DFT results

Calculations on Ca₄GeN₄ [P2₁/c] ((010) biaxial strain, ε∥ = +3%, ε⊥ = 0) with HSE06 hybrid DFT yield a computed lowest direct band-gap energy E_dir of 2.317 eV. Calculations on Cd₃SiS [P3m1] (with the lattice vectors of Ca₃SiS) with r2SCAN meta-GGA yield an electronic density of states near the Fermi level (within about 0.2 eV) of 0.203 states/eV per atom. Calculations on fcc nickel with revPBE yield an electronic density of states near the Fermi level (within about 0.2 eV) of 1.662 states/eV per atom, a mean Fermi speed of 2.860 10⁵ m/s, a spin polarization near EF of -79.19 % and a largest single-site spin moment (m_max) of 0.705 μB. As measured, it has an ordered moment of 0.62 μB (for Ni, neutron scattering). Calculations on Pb₂AsTaO₆ [Amm2] (with the lattice vectors of Pb₂SbTaO₆) with HSE06@PBE yield a computed electronic band gap of 1.94 eV. Calculations on Ga₂Al₂SnO₈ [C2/m] (+3% strain applied along the [001] axis) with mBJ yield an effective mass of electrons of 0.43 m₀. With DFT (PBE), we obtain for MgCdW2O6 [Pmn21] an electronic density of states near the Fermi level (within about 0.4 eV) of 0.361 states/eV per atom. Calculations on W₂Mo₂S₃Te₅ [Pm] with r2SCAN+rVV10 yield a computed electronic band gap of 0.36 eV. With DFT (PBEsol), we obtain for AgInTe2 [P-4m2] a Debye temperature from elastic wave velocities of 159.6 K. In the lab, AgInTe2 (I-42d) shows a Debye temperature of 155.9 K (extrapolated to 0 K). With DFT (PBE), we obtain for HZO [I4̄m2] (remark: without LO-TO splitting) a highest phonon wavenumber at q = 0 (without LO–TO splitting) of 617 1/cm. With DFT (PBEsol), we obtain for Hf₃Zr₃O₂ [C2] ((001) biaxial strain, ε∥ = +2%, ε⊥ = 0) an average nearest-neighbor distance of 2.254 angstrom, a shortest O–X distance (X in the first shell) of 2.239 angstrom and a maximum first-shell O–neighbour separation r_max of 2.289 angstrom. With PET-MAD-S 1.6 (machine-learned potential), we obtain for TaVO5 [I4mm] an atomic volume of 16.9 Å³ per atom. Experimentally, TaVO5 (Pnma) has a volume of 16.19 Å³/atom (diffraction). Calculations on Ti3VO8 [C222] with r2SCAN meta-GGA yield an atomic volume of 11.3 Å³ per atom. Calculations on CdVO₃ [Cmcm] (initial space group Cmcm) with revTPSS yield a largest single-site spin moment (m_max) of 0.972 μB. Calculations on C11b niobium disilicide with SevenNet-l3i5 (machine-learned potential) (remark: without LO-TO splitting) yield a highest phonon wavenumber at q = 0 (without LO–TO splitting) of 394 1/cm. Calculations on Zn3S2Se [P3m1] (+3.6% biaxial strain in the (0001) plane, other dimensions held) with DFT (PBEsol) (remark: doubtful) yield a static dielectric constant of 10.7. Calculations on RhAsF [P3m1] (at 2 GPa) with rev-vdW-DF2 yield an atomic volume of 15.6 Å³ per atom. With CHGNet 0.3.0 (machine-learned potential), we obtain for Ga3PAs2 [I-4m2] a minimum optical phonon frequency ω_min at the Γ point (imaginary modes negative) of 29.04 1/cm. Calculations on ScLuO3 [P3m1] with SevenNet-l3i5+D3(BJ) (machine-learned potential) yield an atomic volume of 11.7 Å³ per atom. Calculations on WReS₂Se₂ [Pm] with DFT (PBEsol) yield an electronic density of states near the Fermi level (within about 0.4 eV) of 0.393 states/eV per atom. With DFT (PBE), we obtain for L10 iron palladium (pressurized to 10 GPa) a minimum optical phonon frequency ω_min at the Γ point (imaginary modes negative) of 194.2 1/cm. Calculations on an isolated sheet of GeBi₂Te₄ with HSE06@PBE yield an ionisation energy of 5.31 eV. Calculations on Sn₇Si [P3m1] (under biaxial strain of -0.75% in the (0001) plane) with SevenNet-0 (machine-learned potential) yield an atomic volume of 33.9 Å³ per atom. Calculations on Ga₅AlN₂P₄ [Cm] with PBE+D4 yield an orientationally averaged effective hole mass (harmonic average) of 0.272 m₀. Calculations on cadmium metastannate [Cm] with DFT (PBE) yield a d_min(Sn–any atom) of 2.003 angstrom. With optB88-vdW, we obtain for Sc2FeAl3 [R-3m] a magnetic moment per atom of 0.24 μ_B/atom. Calculations on In2PSb [P-4m2] with PBE+D3 yield an elastic stiffness c44 of 30.41 GPa, a νH of 0.297, an estimated Vickers hardness (empirical correlation) of 3.505 GPa, an aggregate compressional wave velocity VP of 3.949 km s⁻¹, an isotropic aggregate VS of 2.120 km s⁻¹ and a Debye temperature from elastic wave velocities of 225.0 K. Calculations on NaGdO₂ [I4₁/amd] (under biaxial strain of +2% in the (001) plane) with LDA+U yield a largest single-site spin moment (m_max) of 6.862 μB. With DFT (PBEsol), we obtain for CuCd [Pm3̄m] an atomic volume of 15.3 Å³ per atom. Calculations on rhombohedral ScCuO₂ (pressurized to 1.5 GPa) with DFT-LDA yield an effective mass of electrons of 0.64 m₀. With DFT (PBEsol), we obtain for TiZr₂Ta₅Si₄ [Cmm2] an atomic volume of 16.4 Å³ per atom. With AM05, we obtain for Al₃InP₄ [Amm2] (+1.5% strain applied along the [100] axis) a strain energy Es of 1.800 meV atom⁻¹ and a σ (uniaxial, tension positive) of 1.685 GPa. Calculations on an isolated sheet of VSeTe (uniaxial strain of +3% in the sheet plane, transverse to the shortest primitive vector, no Poisson relaxation) with DFT (PBE) yield a magnetic moment per atom of 0.31 μ_B/atom.